Simulation summary

When S (space group Pm-3m) is calculated with AM05, the average volume per atom is 16.3 Å³ per atom. When S (Fddd) is measured, the volume is 25.32 Å³/atom (diffraction).